| formula | symmetry | case | functional | remark | formation energy [eV/atom] | lab value |
|---|---|---|---|---|---|---|
| monoclinic TeSe$_{11}$ | #5 | - | PET-OMat-S+D3(BJ) (machine-learned potential) | - | 0.0 | - |
| rhombohedral copper bismuth oxide CuBiO$_{3}$ | #167 | - | DFT-PBE | - | -0.7 | - |
| trigonal silver gallium oxide AgGaO$_{2}$ | #156 | - | DFT (LDA) | - | -1.1 | - |
| hexagonal TiSSe | #186 | ultrathin sheet, 1L | PET-MAD-S 1.6 (machine-learned potential) | doubtful: it includes the strain energy of another functional's geometry | -1.2 | - |
| rhombohedral Cs$_{2}$HF | #166 | - | DFT-PBEsol | - | -1.4 | - |
| monoclinic MgZnCd$_{6}$S$_{3}$Se$_{5}$ | #8 | - | DFT (LDA) | - | -0.7 | - |
| orthorhombic Ru$_{2}$PAs | #31 | - | SevenNet-0 (machine-learned potential) | - | -0.5 | - |
| CdHgZnSe3 | P3m1 | - | PET-OMat-S (machine-learned potential) | - | -0.5 | - |
| NiPtMn2 | I4/mmm | - | DFT-PBE | not the ground state; doubtful | -0.2 | - |
| ScAl5N6 | C2/m | - | rev-vdW-DF2 | doubtful: it includes the strain energy of another functional's geometry | -1.5 | - |
| orthorhombic indium gallium oxide InGaO$_{3}$ | #33 | - | PBE+D3(BJ) | doubtful: it includes the strain energy of another functional's geometry | -1.7 | - |
| CSi2N4 | P21/m | - | SevenNet-0+D3(BJ) (machine-learned potential) | - | -0.5 | - |
| monoclinic molybdenum telluride MoTe$_{2}$ | #11 | - | MACE-MPA-0 (machine-learned potential) | doubtful: it includes the strain energy of another functional's geometry | -0.3 | formation enthalpy = -84 kJ/mol, or -0.2902 eV/atom (powder, 298.15 K, quoted from O'Hare and Hope) |
| orthorhombic CSi$_{5}$ | #38 | - | PET-MAD-S 1.6 (machine-learned potential) | - | 0.3 | - |
| tetragonal intermetallic Co$_{2}$ZnSn | #123 | - | DFT-PBE | doubtful: it includes the strain energy of another functional's geometry | 0.1 | - |
| Cs2O | R-3m | - | DFT-PBE | - | -1.0 | formation enthalpy = -1.19 eV/atom (298 K) |
| cotunnite-type ZrO$_{2}$ | #62 | - | SevenNet-l3i5 (machine-learned potential) | - | -3.3 | ZrO2 (baddeleyite, P21/c): formation enthalpy = -1100.6 kJ/mol, or -3.8023 eV/atom |
| FeSi-type CoSi | - | - | vdW-DF-cx | - | -0.7 | formation enthalpy = -100 kJ/mol (298 K) |
| trirutile-type MgBi$_{2}$O$_{6}$ | - | - | MACE-MPA-0+D3(BJ) (machine-learned potential) | - | -1.5 | - |
| alpha-Si$_{3}$N$_{4}$ | - | - | DFT-PBE | doubtful: it includes the strain energy of another functional's geometry | -1.0 | formation enthalpy = -1.227 eV/atom (powder, 298.15 K, fluorine combustion calorimetry) |
| monoclinic rubidium bismuth oxide RbBiO$_{2}$ | #15 | - | r2SCAN+D3(BJ) | - | -1.5 | - |
| monoclinic tungsten molybdenum oxide WMoO$_{4}$ | #8 | - | DFT (r2SCAN) | doubtful: it includes the strain energy of another functional's geometry | -2.1 | - |
| orthorhombic iron nickel boride FeNi$_{3}$B$_{2}$ | #42 | - | SevenNet-l3i5 (machine-learned potential) | - | -0.3 | - |
| alpha-Al$_{2}$O$_{3}$ | - | - | DFT-PBE | doubtful: it includes the strain energy of another functional's geometry | -2.9 | formation enthalpy = -1669.8 kJ/mol, or -3.4613 eV/atom (α, 298 K) |
| monoclinic Hf$_{3}$ZrS$_{5}$Se$_{3}$ | #8 | - | DFT (r2SCAN) | doubtful: it includes the strain energy of another functional's geometry | -1.7 | - |
| tetragonal lead tin oxide PbSnO$_{2}$ | #99 | ultrathin sheet, 1L | DFT (LDA) | doubtful: it includes the strain energy of another functional's geometry | -1.3 | - |
| monoclinic intermetallic TaNbW$_{2}$ | #15 | - | PET-OMAD-S (machine-learned potential) | - | 0.0 | - |
| PdZnAl4 | I422 | - | DFT (LDA) | doubtful: it includes the strain energy of another functional's geometry | -0.3 | - |
| orthorhombic hafnium zirconium titanium nitride HfZrTi$_{3}$N$_{5}$ | #44 | - | RPBE | - | -1.7 | - |
| In2GaAlAs4 | Cm | - | PET-OMAD-S (machine-learned potential) | - | -0.3 | - |
| orthorhombic strontium hafnium telluride SrHfTe$_{6}$ | #38 | ultrathin sheet, 1L | PBE+D3(BJ) | - | -0.6 | - |
| monoclinic Al$_{2}$InB$_{3}$Sb$_{3}$As$_{3}$ | #8 | - | WC | doubtful: it includes the strain energy of another functional's geometry | 0.3 | - |